Computed values

- Mg4CN4 (space group R-3m, #166): DFT-HSE06 calculated direct band gap 4.10 eV
- Ba4Ti2O7 (space group C2/m): DFT-r2SCAN volume per atom 17 Å^3/atom
- Li-Y-Ir compound LiY2Ir3 (space group P63/mmc, #194): DFT-r2SCAN enthalpy of formation -0.7 eV per atom
- hafnia (space group P63/mmc, #194): DFT-r2SCAN magnetization M 0.0 μB per atom
- lead mercury bromide Pb3HgBr6 (space group P21/m, #11): r2SCAN+rVV10 energy relative to competing phases 38 meV per atom
- iron beryllium silicide FeBe2Si2 (space group C2/m, #12): DFT-r2SCAN D_calc 3.99 g/cm^3, energy relative to competing phases 375 meV per atom, cohesive energy 4.13 eV per atom, D(E_F) 0.40 per eV per atom
- gamma-cadmium(II) hydroxide: r2SCAN+rVV10 D_calc 4.96 g/cm^3, energy relative to competing phases -24 meV per atom, cohesive energy 3.53 eV per atom [observed: density 4.908 g/cm³ (γ, monoclinic Im, powder, X-ray density)]
- OsKO2Cl2 (space group C2221, #20): DFT-r2SCAN largest local moment 0.72 μB, saturation magnetic polarisation J_s 0.00 T, abs(P(E_F)) 0.0 %, energy change from FM to the most stable non-FM ordering -35 meV per magnetic atom
- praseodymium osmium silicide PrOs2Si2 (space group I4/mmm, #139): DFT-PBE enthalpy of formation -0.7 eV per atom
- La3O4 (space group P-3m1): DFT-r2SCAN volume per atom 18 Å^3/atom
- nickel(II) orthosilicate (space group Fd-3m, #227): DFT-r2SCAN enthalpy of formation -2.0 eV per atom [observed: formation enthalpy -1390 kJ/mol (powder, 298.15 K)]
- BaRuH8 (space group P4/nnc): DFT-r2SCAN volume per atom 10 Å^3/atom